DFT results

Q: What does PBEsol give for C<sub>4</sub>H<sub>7</sub>BrINSe<sub>2</sub> (space group Cc) (on the lattice of C4H7BrINS2)?
A: The calculated E<sub>g</sub> (direct) is 2.275 eV.

Q: What does evGW0@PBEsol give for ordered Sn<sub>0.25</sub>Ge<sub>0.25</sub>Si<sub>0.5</sub>O<sub>2</sub> (space group Pm)?
A: The calculated E<sub>g</sub> (direct) is 4.962 eV.

Task: estimate the HSE06 result for Ga<sub>4</sub>B<sub>3</sub>As<sub>7</sub> (space group R3m) (-1% biaxial strain in the (0001) plane).
Answer: calculated E<sub>g</sub> (direct) 1.147 eV, E<sub>strained</sub> − E<sub>unstrained</sub> 2.477 meV per atom and ⟨σ<sub>∥</sub>⟩ (tension positive) -2.150 GPa

Task: estimate the PBEsol result for MnZrO<sub>3</sub> (space group R3c) (+0.75% biaxial strain in the (0001) plane).
Answer: calculated E<sub>g</sub> (direct) 1.839 eV

Task: estimate the GW (G0W0@r²SCAN) result for Ti5Pt3Ni2Ge5 (space group C2) (at 10 GPa).
Answer: calculated E<sub>g</sub> (direct) 1.276 eV

Q: What does r2SCAN give for PdGeS (space group Pca2<sub>1</sub>)?
A: The calculated E<sub>g</sub> (direct) is 0.716 eV.

Q: What does GW (G0W0@HSE06) give for MgPbSnSe3 (space group P3m1)?
A: The calculated E<sub>g</sub> (direct) is 0.790 eV.

Task: estimate the HSE06 result for Cd<sub>5</sub>Zn<sub>2</sub>Se<sub>2</sub>Te<sub>5</sub> (space group R3m) (+2.4% uniaxial strain along [0001], other dimensions held).
Answer: calculated E<sub>g</sub> (direct) 0.939 eV

Task: estimate the r²SCAN+D3(BJ) result for C<sub>5</sub>H<sub>8</sub>F<sub>4</sub>N<sub>2</sub>O (space group C2/c) (at 1.5 GPa).
Answer: calculated E<sub>g</sub> (direct) 4.876 eV

When unstrained Cu2GeSe3 (Cc) is measured, the band gap is 0.81 eV (300 K, optical absorption edge).
Q: What does r²SCAN0 give for copper germanium selenide (space group Cc) (+1.2% shear strain between [100] and [010]) (remark: doubtful)?
A: The calculated E<sub>g</sub> (direct) is 1.226 eV.

Task: estimate the HSE06+D3 result for ordered GaSe<sub>0.75</sub>S<sub>0.25</sub> (space group P6<sub>3</sub>mc).
Answer: calculated E<sub>g</sub> (direct) 2.020 eV

Q: What does PBEsol give for Rb<sub>3</sub>SeO<sub>4</sub>F (space group I4/mcm)?
A: The calculated E<sub>g</sub> (direct) is 4.179 eV.

Q: What does LDA give for C<sub>3</sub>H<sub>6</sub>CrN<sub>2</sub>O<sub>6</sub> (space group P2<sub>1</sub>/m) (-0.75% biaxial strain in the (001) plane)?
A: The calculated E<sub>g</sub> (direct) is 1.381 eV.

Task: estimate the TASK result for BeAg2SiTe3S (space group P1).
Answer: calculated E<sub>g</sub> (direct) 2.134 eV

Q: What does HSEsol give for C<sub>4</sub>H<sub>4</sub>TlI<sub>3</sub>N<sub>2</sub> (space group P-1)?
A: The calculated E<sub>g</sub> (direct) is 2.849 eV and the hole effective mass (harmonic mean over directions) is 2.563 m0.

Task: estimate the MN12-SX result for ordered Rb<sub>0.5</sub>K<sub>0.5</sub>BaSb (space group P-6m2).
Answer: calculated E<sub>g</sub> (direct) 0.896 eV

Task: estimate the HSE06 result for AgCuInGaSe<sub>4</sub> (space group I-4) (+3% biaxial strain in the (100) plane).
Answer: calculated E<sub>g</sub> (direct) 0.973 eV, E<sub>strained</sub> − E<sub>unstrained</sub> 8.101 meV per atom and ⟨σ<sub>∥</sub>⟩ (tension positive) 1.735 GPa

Task: estimate the GLLB-SC result for ordered MgS<sub>0.125</sub>Se<sub>0.875</sub> (space group P3m1) (-3% biaxial strain in the (0001) plane).
Answer: calculated E<sub>g</sub> (direct) 4.973 eV

Task: estimate the B3LYP result for Ga6P4SbAs (space group C222).
Answer: calculated E<sub>g</sub> (direct) 1.873 eV

Q: What does HSE12s give for ScInSi2O7 (space group Imma) (-2% biaxial strain in the (001) plane)?
A: The calculated E<sub>g</sub> (direct) is 5.704 eV.

Task: estimate the HSE06 result for Ca<sub>2</sub>FeCuO<sub>4</sub> (space group C2/m) (at 4.5 GPa) (remark: doubtful).
Answer: calculated E<sub>g</sub> (direct) 1.478 eV and largest on-site spin moment 3.510 μ_B

Task: estimate the HSE06 result for CuLi2IrH6 (space group P-3m1).
Answer: calculated E<sub>g</sub> (direct) 3.038 eV

Q: What does HSE06 give for Au<sub>6</sub>PNbS<sub>8</sub> (space group P-4m2) (on the lattice of Ag6PNbS8)?
A: The calculated E<sub>g</sub> (direct) is 1.298 eV.

Task: estimate the r2SCAN result for Li<sub>2</sub>HAsS<sub>4</sub> (space group P1) (on the lattice of Li2HPS4).
Answer: calculated E<sub>g</sub> (direct) 2.417 eV

Task: estimate the GW (G0W0@r²SCAN) result for ordered In<sub>0.5</sub>Ga<sub>0.5</sub>F<sub>3</sub> (space group R-3).
Answer: calculated E<sub>g</sub> (direct) 8.576 eV

Task: estimate the HSE06@PBE result for SnClI (space group Pnma) (-0.5% uniaxial strain along [010]).
Answer: calculated E<sub>g</sub> (direct) 3.130 eV

Task: estimate the HSE06 result for Ca2ZrS2Se2 (space group I4/mmm) (at 3 GPa).
Answer: calculated E<sub>g</sub> (direct) 0.720 eV

Q: What does DD-RSH-CAM give for In2ZrCl6 (space group P-3m1)?
A: The calculated E<sub>g</sub> (direct) is 4.545 eV.

Q: What does HSE06 give for RbBeP (space group P6<sub>3</sub>/mmc)?
A: The calculated E<sub>g</sub> (direct) is 1.686 eV.

Task: estimate the HSE06+D3 result for COS (space group R3m) (at 1.5 GPa).
Answer: calculated E<sub>g</sub> (direct) 6.102 eV and hole effective mass (harmonic mean over directions) 3.142 m0

Task: estimate the HSE06+D3(BJ) result for oxammite (C<sub>2</sub>H<sub>10</sub>N<sub>2</sub>O<sub>5</sub>) (at 2 GPa).
Answer: calculated E<sub>g</sub> (direct) 5.083 eV

Task: estimate the SG4 result for Cu<sub>2</sub>MgGeSe<sub>4</sub> (space group I-4).
Answer: calculated E<sub>g</sub> (direct) 0.190 eV